Computed values

| crystal | space group | case | theory | calculated bandgap energy [eV] | observed |
|---|---|---|---|---|---|
| AlB2-type niobium diboride | #191 | - | PBE+SOC | 0.00 | band gap = 0 eV (a metal, no gap) |
| rhombohedral Ni₅Pd | #155 | AFM stacking of FM (101̄0) layers | DFT-PBE | 0.00 | - |
| rutile SnO2 | P42/mnm | +2.4% biaxial strain in the (110) plane | HSE06@PBE | 1.85 | unstrained SnO2 (P42/mnm): band gap = 3.6 eV (bulk) |
| Ga2AlAs2Sb | Imm2 | +2.25% uniaxial strain along [100], other dimensions held | PBE0@PBE | 1.52 | - |
| tetragonal MoHfN | #119 | - | DFT-PBEsol | 0.00 | - |
| monoclinic AlGaO₃ | #8 | -3% isotropic strain within the (010) plane | HSE06@PBE | 5.13 | AlGaO3 (alloy, R-3c): band gap = 6.45 eV (film, XPS energy-loss onset) |
| Al3As2Sb | P3m1 | +0.75% uniaxial strain along [0001] | HSE06@PBE | 1.31 | - |
| tetragonal Al₂LuLaO₆ | #121 | +1% isotropic strain within the (001) plane | DFT-r2SCAN | 4.46 | - |
| PdAuSn2 | P-3m1 | - | DFT (LDA) | 0.00 | - |
| monoclinic ZnCd₂MgO₄ | #8 | ε_[100] = -0.75%, uniaxial | DFT-r2SCAN | 0.87 | - |
| monoclinic ordered Hf₀.₂₅Ti₀.₇₅O₂ | #8 | - | DFT-r2SCAN | 2.40 | - |
| trigonal S (elemental sulfur) | #154 | under 1.5 GPa | GW (G₀W₀@PBE) | 2.48 | S (orthorhombic, Fddd) at ambient pressure: band gap = 2.6 eV |